DFT results

crystal & space group & system & method & remark & computed energy gap [eV] & observed \\
\hline
rutile MgF2 & P42/mnm & (001) surface, 4.6 Å film & LDA & - & 5.5 & bulk MgF2 (P42/mnm): band gap = 12.2 eV \\
zinc blende silicon carbide & - & (110)-oriented surface, 12.4 Å film, hydrogen-capped & HSE06 & - & 2.7 & bulk SiC (β (cubic, 3C), F-43m): band gap = 2.3 eV \\
Bi4GaIn3 & I-42m, No. 121 & (001)-oriented surface, 9.8 Å film & PBEsol & - & 0.0 & - \\
SeTeZr & R3m, No. 160 & 2D sheet, 3 layers & PBE & - & 0.3 & - \\
NbP (niobium phosphide) & I4_1md, No. 109 & - & revPBE & - & 0.0 & band gap = 0 eV (non-centrosymmetric tetragonal, metallic, no gap) \\
Al3GaO6 & R3, No. 146 & - & GW (G₀W₀@PBE) & - & 7.3 & Al3GaO6 (alloy, R-3c): band gap = 7.88 eV (film, XPS energy-loss onset) \\
PtCu3 & C2/m & (010) surface, 8.1 Å film & PBEsol & - & 0.0 & bulk PtCu3 (disordered fcc (A1), Fm-3m): band gap = 0 eV (metallic, no gap) \\
antifluorite lithium sulfide & Fm-3m, No. 225 & (111)-oriented surface, 13.1 Å film & HSE06@PBE & - & 4.4 & - \\
PbSi2C3 & Imm2 & (100) surface, 8.2 Å film & HSE06 & doubtful: the step to a band edge, which was taken from another method's bands, may not hold here & 0.6 & - \\
WMoSi4 & Imma & - & LDA & - & 0.0 & - \\
InN (indium nitride) & - & thin film exposing the (110) face, about 8 Å thick, with Ga for the outermost In & HSE06 & - & 0.0 & - \\
ilmenite-type ZnSnO3 & R-3 & (10-11) surface, 8.8 Å film & HSE06@PBE & - & 2.7 & bulk ZnSnO3 (R-3): band gap = 3.7 eV (powder, optical absorption) \\
MoS6Se2W3 & Cm, No. 8 & - & HSE03 & - & 1.2 & - \\
HfGeO4 & I41/a & (001) surface, 7.9 Å film & HSE06@PBE & - & 5.2 & - \\
TiCrO4 & Pmn21 & (100) surface, 4.4 Å film & PBEsol & - & 0.3 & - \\
cubic boron phosphide & - & (110)-oriented surface, 11.2 Å film & PBEsol & doubtful: the gap is so narrow that the bands may be crossed or inverted & 0.1 & bulk BP (F-43m): band gap = 2.0 eV (298 K) \\
Au3AsS3 & R3c & - & PBE0@PBE & - & 2.7 & - \\
O6Si2Ti & C2, No. 5 & - & HSE06 & - & 6.0 & - \\
CaPbTe2 & R-3m, No. 166 & (11-20)-oriented surface, 4.5 Å film & PBEsol & - & 2.1 & - \\
LiF (lithium fluoride) & - & thin film exposing the (001) face, about 10 Å thick, with Na for the outermost Li & HSE06@PBE & - & 7.5 & - \\
LaOS & Cmce, No. 64 & (110)-oriented surface, 13.4 Å film & r2SCAN & - & 2.1 & bulk LaOS (Cmce): band gap = 2.56 eV (powder, diffuse reflectance) \\
thortveitite-type magnesium pyroarsenate & - & - & r²SCAN+rVV10 & - & 4.1 & - \\
BiFeO6PbTi & Imm2, No. 44 & - & BLYP & - & 0.7 & - \\
GaInTe2 & P6_3mc, No. 186 & 2D sheet, 3 layers & PBE+D3(BJ) & - & 0.5 & - \\